Simulation summary

formula & symmetry & case & observed & functional & remark & result \\
\hline
In$_{4}$GaAsP$_{4}$ & R3m & - & - & PET-OMat-S (machine-learned potential) & without LO-TO splitting & top zone-centre optical mode 338 cm-1 \\
HgZn$_{3}$Se$_{2}$Te$_{2}$ & Cm & - & - & PET-OMAD-S (machine-learned potential) & - & formation energy per atom -0.42 eV/atom \\
Hf2WSe2Te4 & P3m1 & - & - & rVV10 & - & stiffness matrix element C33 44.98 GPa; stiffness matrix element C44 14.79 GPa; VRH Poisson's ratio 0.228 \\
LaAgCuZn$_{3}$ & P$\bar{6}$m2 & - & - & PET-MAD-S 1.6 (machine-learned potential) & - & frequency of the lowest Γ-point optical mode (negative values denote imaginary frequencies) 76.89 cm-1 \\
K$_{2}$Ca$_{2}$PAs & P4mm & - & - & DFT (r2SCAN) & - & average volume per atom 32.4 Å^3/atom \\
La$_{2}$AsSe & P4/mmm & - & - & DFT (LDA) & - & Debye temperature derived from elastic moduli 289.2 K \\
Zr$_{3}$V$_{2}$NbN$_{6}$ & P3m1 & - & - & MACE-MPA-0 (machine-learned potential) & - & bulk modulus K 241 GPa \\
CdPbSnS3 & Pmn21 & - & - & rev-vdW-DF2 & - & average volume per atom 24.9 Å^3/atom \\
PbAg$_2$BeTe$_4$ & No. 121 & - & - & PET-OMAD-S (machine-learned potential) & - & average volume per atom 30.2 Å^3/atom \\
Cs$_{2}$CaMgAs$_{2}$ & P$\bar{4}$m2 & - & - & DFT (PBEsol) & - & average volume per atom 32.7 Å^3/atom \\
CsNaPbF$_{6}$ & P312 & - & - & SevenNet-l3i5 (machine-learned potential) & - & formation energy per atom -2.46 eV/atom \\
CuAu-ordered Ga$_{2}$AsP & - & 1/1 superlattice & Ga2AsP (alloy, F-43m): band gap 2.0 eV (300 K) & hybrid DFT (HSE06) & - & calculated E$_{gap}$ 1.92 eV \\